First-principles data

Task: estimate the HSE06+D3 result for cubic Sc2O3 (space group Ia-3).
Answer: cell volume per atom 11.6 Å³ per atom
Experiment gives it a volume of 11.80 Å³/atom (diffraction).

Task: estimate the optB88-vdW result for vacancy-ordered double perovskite Cs2TeI6.
Answer: cell volume per atom 44.9 Å³ per atom

Task: estimate the revTPSS result for BiCu3S3 (space group P212121) (remark: it relaxed far from the starting structure).
Answer: cell volume per atom 17.6 Å³ per atom
When it is measured, the volume is 19.26 Å³/atom (diffraction).

Task: estimate the revPBE+D3 result for cubic GaV4S8.
Answer: cell volume per atom 16.3 Å³ per atom
Experimentally, it has a volume of 17.34 Å³/atom (diffraction).

Task: estimate the MACE-MPA-0 (a learned potential that was trained on PBE), at its own relaxed structure and not DFT's result for beta-Mg2Si.
Answer: cell volume per atom 21.3 Å³ per atom
Measurements on it find a volume of 21.34 Å³/atom (diffraction).

Task: estimate the r2SCAN0 result for L12 Mn3Ir (space group Pm-3m).
Answer: cell volume per atom 15.1 Å³ per atom

Q: What does DFT (LDA) give for hexagonal Sc3In?
A: The cell volume per atom is 21.4 Å³ per atom.
In the lab, it shows a volume of 23.13 Å³/atom (diffraction).

Q: What does BEEF-vdW give for La2ZrS5 (space group Pnma, #62)?
A: The cell volume per atom is 22.4 Å³ per atom.
Experimentally, it has a volume of 21.71 Å³/atom (100 K, diffraction).

Q: What does r2SCANh give for chalcopyrite CdSnAs2 (space group I-42d)?
A: The cell volume per atom is 28.1 Å³ per atom.

Q: What does r2SCAN+rVV10 give for Fe2B2O5 (space group P-1, #2)?
A: The cell volume per atom is 9.9 Å³ per atom.

Q: What does r2SCAN-L give for BaB6 (space group Pm-3m, #221)?
A: The cell volume per atom is 11.1 Å³ per atom.
As measured, it has a volume of 11.11 Å³/atom (diffraction).

Task: estimate the rev-vdW-DF2 result for IrGe (space group Pnma).
Answer: cell volume per atom 15.8 Å³ per atom
As measured, it has a volume of 15.37 Å³/atom (diffraction).

Q: What does rVV10 give for CsNbB2O6 (space group Pmn21, #31)?
A: The cell volume per atom is 14.9 Å³ per atom.
In experiments on it, the volume is 14.58 Å³/atom (diffraction).

Task: estimate the RPBE result for Heusler Mn2VAl.
Answer: cell volume per atom 12.6 Å³ per atom

Task: estimate the RPBE result for K2EuSiSe5 (space group P21/c, #14).
Answer: cell volume per atom 32.1 Å³ per atom
As measured, it has a volume of 28.44 Å³/atom (171 K, diffraction).

Task: estimate the BEEF-vdW result for beta-PbO2.
Answer: cell volume per atom 15.1 Å³ per atom
In the lab, it shows a volume of 13.87 Å³/atom (diffraction).

Task: estimate the AFQMC result for NaCl-type RbBr (on the r2SCAN+rVV10 structure) (remark: in a supercell of 8 atoms, carried to the infinite crystal by the RPA).
Answer: cell volume per atom 39.8 Å³ per atom
Measurements on it find a volume of 40.65 Å³/atom (diffraction).

Q: What does DFT-PBE give for W5Si3-type Cr5Si3?
A: The cell volume per atom is 11.8 Å³ per atom.
Experimentally, Cr5Si3 (I4/mcm) has a volume of 12.18 Å³/atom (diffraction).

Q: What does revPBE+D3 give for BeAl6O10 (space group P21/c, #14)?
A: The cell volume per atom is 8.7 Å³ per atom.

Q: What does RPBE give for Ni2B (space group I4/mcm, #140)?
A: The cell volume per atom is 9.0 Å³ per atom.
In the lab, it shows a volume of 8.82 Å³/atom (diffraction).

Task: estimate the PET-OMATPES (a learned potential that was trained on r2SCAN), at its own relaxed structure and not DFT's result for alpha-SnS (space group Pnma, #62).
Answer: cell volume per atom 25.6 Å³ per atom
In the lab, it shows a volume of 24.31 Å³/atom (diffraction).

Task: estimate the r2SCAN+D4 result for stannite Cu2ZnGeSe4 (space group I-42m, #121).
Answer: cell volume per atom 21.5 Å³ per atom
In experiments on it, the volume is 21.73 Å³/atom (diffraction).

Task: estimate the DFT (LDA) result for Tl2Ba2CaCu2O8 (space group I4/mmm).
Answer: cell volume per atom 13.9 Å³ per atom
In experiments on it, the volume is 14.52 Å³/atom (diffraction).

Task: estimate the DFT-PBEsol result for zinc-blende AlP (space group F-43m).
Answer: cell volume per atom 20.5 Å³ per atom

Task: estimate the DFT (r2SCAN) result for NaSmP2S6 (space group P21/c, #14).
Answer: cell volume per atom 22.3 Å³ per atom
In the lab, it shows a volume of 21.80 Å³/atom (diffraction).

Task: estimate the optB86b-vdW result for Tl2Cd2(SO4)3 (space group P213, #198).
Answer: cell volume per atom 14.6 Å³ per atom
In experiments on it, the volume is 14.69 Å³/atom (diffraction).

Task: estimate the r2SCAN0 result for MnB4 (space group P21/c, #14).
Answer: cell volume per atom 7.1 Å³ per atom
Measurements on MnB4 (C2/m) find a volume of 7.33 Å³/atom (diffraction).

Q: What does LAK give for SrO2 (space group I4/mmm, #139)?
A: The cell volume per atom is 14.3 Å³ per atom.
Experiment gives SrO2 (I4/mmm) a volume of 13.76 Å³/atom (diffraction).

Q: What does DFT-PBE give for RbBa2P5O15 (space group Pc)?
A: The cell volume per atom is 15.8 Å³ per atom.
As measured, it has a volume of 14.94 Å³/atom (173 K, diffraction).

Task: estimate the PET-OMat (a learned potential that was trained on PBE), at its own relaxed structure and not DFT's result for α-GaF3.
Answer: cell volume per atom 12.5 Å³ per atom
In the lab, it shows a volume of 11.77 Å³/atom (293 K, diffraction).

Q: What does PBE+D3 give for GdPdBi (space group F-43m, #216)?
A: The cell volume per atom is 24.8 Å³ per atom.

Q: What does revPBE give for spinel ZnMn2O4?
A: The cell volume per atom is 11.4 Å³ per atom.
In experiments on it, the volume is 10.80 Å³/atom (diffraction).